Calculated properties

Within r2SCAN+rVV10, ordered Hf0.5Ti0.5Nb2MnP2 in Pm, #6 is found to have a magnetization M of 0.40 μB/atom.
GdPd3 in Pm-3m, #221 was studied in GGA-PBE, where its magnetization M equals 1.82 μB/atom. When it is measured, the saturation moment per atom is 1.75 μB (cubic AuCu3 type, 1.8 K, isothermal magnetisation).
Within r²SCAN, the (110) surface of Ru2FeSn in Fm-3m (6.5 Å film) is found to have a magnetization M of 1.11 μB/atom.
TiIn3O6 in R3, #146 was studied in GGA-PBEsol, where its magnetization M equals 0.05 μB/atom.
Within GGA-PBEsol, the (0001) surface of Mn3Sn in P63/mmc (8.5 Å film) is found to have a magnetization M of 1.62 μB/atom.
an ordered FeSe0.5Te0.5(11-20) slab in P-6m2, #187 (t_film = 4.0 Å) was studied in LDA, where its magnetization M equals 1.74 μB/atom.
Within BLYP, the (110) surface of FeCoPt2 in Pmmm (6.5 Å film) is found to have a magnetization M of 1.43 μB/atom.
a L21 MnNi2Si(110) slab (t_film = 6.0 Å) was studied in GGA-PBE, where its magnetization M equals 1.05 μB/atom.
a CoAuSe4(010) slab in P2_1/c, #14 (t_film = 12.0 Å) was studied in GGA-PBE, where its magnetization M equals 0.09 μB/atom.
Within PW91, HfVO4 in Pc is found to have a magnetization M of 0.17 μB/atom.
a FeNi2(110) slab in I4/mmm, #139 (t_film = 5.3 Å) was studied in GGA-PBE, where its magnetization M equals 1.39 μB/atom.
γ′-Fe4N in Pm-3m was studied in AM05, where its magnetization M equals 1.99 μB/atom. Measurements on Fe4N (Pm-3m) find a saturation moment per atom of 1.8 μB.